First-principles data

With r2SCAN+rVV10, we obtain for Ga2Te3 (space group Fd-3, #203) a ρ of 5.00 g/cm^3, a formation energy with respect to competing phases of 128 meV per atom and a crystal binding energy relative to isolated atoms of 2.97 eV per atom. Measurements on Ga2Te3 (F-43m) find a cohesive energy of 3.04 eV per atom (heats of formation). Measurements on Ga2Te3 (cubic, F-43m) find a density of 5.57 g/cm³ (298 K).
Calculations on Pt3Pd3GeSb2 (space group P-62m, #189) with LDA yield a ρ of 13.79 g/cm^3, a formation energy with respect to competing phases of 59 meV per atom and a total density of states (TDOS) at E_F of 0.50 per eV per atom.
With r2SCAN, we obtain for Mg45Tb13Si (space group R3m, #160) a ρ of 3.62 g/cm^3, a formation energy with respect to competing phases of 32 meV per atom and a total density of states (TDOS) at E_F of 0.62 per eV per atom.
Calculations on SrCaSiO4 (space group P21/c) with r2SCAN+rVV10 yield a cell volume per atom of 12.8 Å³/atom. In experiments on SrCaSiO4 (Pna21), the volume is 13.21 Å³/atom (diffraction).
Calculations on Be2CdMgS4 (space group I-4, #82) with HSE06 yield a calculated minimum direct band gap of 4.19 eV.
Calculations on ZnBeSi2N4 (space group Pc) with r2SCAN yield a modulus of elasticity in shear of 150 GPa and an elastic modulus (E) of 368 GPa.
Calculations on CaHg2Te (space group P4/mmm) with r2SCAN+rVV10 yield a total magnetic moment per atom of 0.00 μB per atom.
With r2SCAN, we obtain for the (010) surface of WB2 (space group Pmmn) a surface energy of 3.36 J m⁻².
With r2SCAN, we obtain for VTa5S4 (space group Aem2, #39) a formation energy from the elements of -0.85 eV per atom.
With r2SCAN, we obtain for Al2CuLiS4 (space group I-4, #82) a self-trapped hole (STH) binding energy of 0.17 eV and an energy of the self-trapped hole level above the valence band maximum of 0.42 eV.
With HSEsol, we obtain for HfNI (space group Pmmn) a formation energy from the elements of -1.64 eV per atom.
With r2SCAN, we obtain for SnGaNi (space group Cmce, #64) a modulus of elasticity in shear of 54 GPa and an elastic modulus (E) of 139 GPa.
With r2SCAN+U, we obtain for CrMnLaSr3O8 (space group Amm2, #38) a calculated E_g of 1.32 eV.
Calculations on Nb2Sc2N5H (space group C2, #5) with r2SCAN yield a compression modulus of 210 GPa.
With HSE06, we obtain for SiSbAs (space group Pbam, #55) a calculated E_g of 1.42 eV.
With r2SCAN, we obtain for Pd2Ta4C3 (space group P-3m1, #164) a cell volume per atom of 13.1 Å³/atom.
With HSE06, we obtain for CdSbP (space group C2, #5) a calculated E_g of 0.75 eV.
With HSE06, we obtain for SnTiPbO6 (space group P21/c, #14) a calculated E_g of 2.97 eV.
With an optimally tuned hybrid (PBE-based, with a spin-orbit correction), we obtain for W2Tl6TeO18 (space group P321, #150) a calculated smallest vertical gap minus fundamental gap at the optimally tuned hybrid level of 0.00 eV.
Calculations on AlGaNa2Se4 (space group I-42m, #121) with HSEsol yield a calculated E_g of 3.06 eV.
With r2SCAN, we obtain for Sr8MgAl3Nb4O24 (space group P4/m) a ρ of 5.39 g/cm^3, a formation energy with respect to competing phases of 25 meV per atom, a crystal binding energy relative to isolated atoms of 6.22 eV per atom and a total density of states (TDOS) at E_F of 0.31 per eV per atom.
Calculations on the (101) surface of Li3Ti3V5Co8Si8 (space group Pmm2) (no spin) with r2SCAN yield a surface energy of 2.17 J m⁻².
Calculations on Ni2GeTe (space group P3m1, #156) with r2SCAN yield a ρ of 7.96 g/cm^3, a formation energy with respect to competing phases of 24 meV per atom, a crystal binding energy relative to isolated atoms of 4.09 eV per atom and a total density of states (TDOS) at E_F of 0.48 per eV per atom.
Calculations on SrSn3(PO4)4 (space group P21) with PBEsol yield a formation energy from the elements of -2.22 eV per atom.